[rev-vdW-DF2] Pb6SSe2Te3 (C2/m, No. 12) (remark: doubtful: it includes the strain energy of another functional's geometry): formation energy per atom = -0.49 eV atom⁻¹
[PBEsol] ZrHfSiO6 (P2), at 1.5 GPa (remark: doubtful): m_h* (harmonic average over directions) = 2.459 m0
[PBEsol] anhydrite (CaSO4) (Cmcm), -1.6% biaxial strain in the (001) plane: m_h* (harmonic average over directions) = 3.292 m0, energy relative to the unstrained structure = 4.190 meV atom⁻¹, average in-plane stress (tensile positive) = -2.947 GPa
[rVV10] GeBi2Sb2Te7 (P-3m1): lowest optical phonon frequency at Γ (imaginary shown as negative) = -25.93 cm⁻¹
[LDA] Hg2Sr (P6/mmm, No. 191) (remark: doubtful: the pseudopotential, basis or grid may have caused an error): mean atomic volume = 25.2 Å3/atom [measured: volume = 27.13 Å³/atom (diffraction)]
[LDA] ordered AlP0.5Sb0.5 (R3m, No. 160), under biaxial strain of +1% in the (0001) plane (remark: without LO-TO splitting): highest phonon wavenumber at q = 0 (without LO–TO splitting) = 417 cm⁻¹
[MACE-MPA-0 (machine-learned potential)] rock-salt zirconium nitride (Fm-3m, No. 225): shear modulus (VRH average) = 127.1 GPa, VRH Young's modulus = 326.0 GPa, stiffness matrix element C11 = 482.7 GPa, stiffness matrix element C12 = 133.6 GPa, stiffness matrix element C44 = 102.6 GPa, ν_H = 0.283 [measured: shear modulus = 159 GPa (NaCl type), Young's modulus = 500 GPa (cubic), C11 = 471 GPa (295 K, neutron scattering), C12 = 88 GPa (295 K, neutron scattering), C44 = 138 GPa (rock salt), Poisson's ratio = 0.25]
[r2SCAN] CuSe (copper(II) selenide) (Fm-3m, No. 225): formation energy per atom = -0.12 eV atom⁻¹ [measured: CuSe (α, P63/mmc): formation enthalpy = -39.5 kJ/mol (298.15 K, direct synthesis calorimetry)]
[WC] ordered W0.5Mo0.5Te2 (Cm, No. 8), external pressure of 4 GPa: calculated electronic band gap = 0.41 eV
[PBE] MgSiV2O8 (Amm2, No. 38): calculated direct gap E_g,dir = 0.832 eV
[GFN1-xTB (tight binding)] Ge2Si (Imm2, No. 44): mean atomic volume = 23.5 Å3/atom
[LDA] ZrTiO4 (Cm), +1.6% uniaxial strain along [010]: mean atomic volume = 13.1 Å3/atom